Simulation summary

## NiPt, (110) surface slab, about 8 Å thick ({100} on the underlying cubic axes), with Au for the outermost Pt
PBE results
net magnetization: 0.4 μB/atom

## chalcopyrite BeSiAs₂
r²SCAN results
theoretical largest energy gap near the Fermi level: 1.324 eV
theoretical HOMO-LUMO gap: 1.324 eV

## Ge₄SSeTe₂ [P2₁/m], 2D sheet, 1 layer
HSE06 results
ionization energy: 4.7 eV

## (100)-oriented CuAlO₂ surface [Pna2₁], 7.8 Å film
PBEsol results
ionization energy: 5.3 eV

## PtNiGeSi [Pmn21], (100) surface, 3.5 Å film
RPBE results
remark: doubtful: it includes the strain energy of another functional's geometry
surface energy per unit area: 1.0 J m⁻²

## (11-20)-oriented Ga₂CS surface [R3m], 10.5 Å film
PET-OMAD-S (machine-learned potential) results
surface energy per unit area: 1.0 J m⁻²

## K₄AgAuSbAs [Cm]
mBJ results
m_h* (harmonic average over directions): 2.338 m_0

## GeSiCSn [P3m1], neutral Si vacancy (next to 1 C), 32-atom cell, from the pure elements
r²SCAN results
remark: doubtful
ΔE_f: 2.9 eV

## (100)-oriented HfO₂ surface [Pca2₁], 5.2 Å film
HSE06@PBE results
theoretical lowest direct band-gap energy E_dir: 5.944 eV
measured: bulk HfO2 (monoclinic, P21/c): smallest direct gap = 5.61 eV (powder, 300 K, diffuse reflectance)

## In2Ga4PSb5 [Pm]
PBE results
a-axis lattice constant: 7.652 Å
length of lattice vector b: 4.409 Å
unit-cell parameter c: 10.83 Å

## (10-10)-oriented hcp Co surface, 13.0 Å film
PW91 results
near-Fermi-level density of states (DOS, window half-width ≈ 0.2 eV): 0.938 states/eV per atom
degree of spin polarisation around E_F: -66.08 %
maximum spin magnetic moment on a single atom: 1.841 μ_B

## CdZn2S3 [I-4m2], (100) surface, 7.9 Å film
RPBE results
CBM depth below vacuum: 3.8 eV

## In3Ga3PAs5 [P3m1], C substituting for As (site 2 of 5), 20% C
PBE results
a-axis lattice constant: 4.027 Å
unit-cell parameter c: 20.47 Å
doped-site bond distance d_avg, averaged over the 4 nearest neighbours: 2.289 Å
relative change in volume per atom: -8.512 %

## (110)-oriented TiNbGe₄ surface [F222], 8.7 Å film
PBEsol results
remark: doubtful: it includes the strain energy of another functional's geometry
surface energy per unit area: 1.9 J m⁻²

## Cs₂Au₂Br₃Cl₃ [Fmm2]
PBE results
m_h* (harmonic average over directions): 0.303 m_0

## Sb2Se3 [Pnma], sheet, 1 layer
PBE+D3(BJ) results
mean nearest-neighbor separation: 2.714 Å
geometric thickness (center to center of the outermost atoms): 6.207 Å
a-axis lattice constant: 3.993 Å
length of lattice vector b: 9.784 Å

## BiSbSeTe₂ [R3m], 2D sheet, 1 layer
LDA results
remark: doubtful
CBM depth below vacuum: 4.4 eV

## HfTi₆N₇ [P-1], V_Ti× center (site 2 of 3), 28-atom cell
PBE results
mean outward NN displacement Δr around the defect: 0.075 Å
maximum displacement of a host atom from its unrelaxed position: 0.138 Å

## RuNiGe2 [Pmc21]
MACE-MPA-0 (machine-learned potential) results
min. optical phonon freq. at Γ (imag. as negative): 96.52 cm^-1

## (100)-oriented wurtzite-derived MgGeN₂ surface, 5.5 Å film
PBEsol results
mean nearest-neighbor separation: 1.825 Å
height difference between the highest and lowest nuclei in the film: 3.760 Å
smallest interatomic separation: 1.764 Å

## MgCd₂SeTe₂ [P3m1]
PBEsol results
theoretical bandgap energy: 0.8 eV

## (100)-oriented TiTaSiGe surface [Pmmn], 7.2 Å film
r²SCAN results
work function: 4.0 eV

## GeSiO4 [Cmmm], (010) surface, 6.1 Å film
HSE06@PBE results
CBM depth below vacuum: 5.0 eV

## Ba2BiTaO6 [C2/m], (010) surface, 9.1 Å film
PBE results
ionization energy: 4.5 eV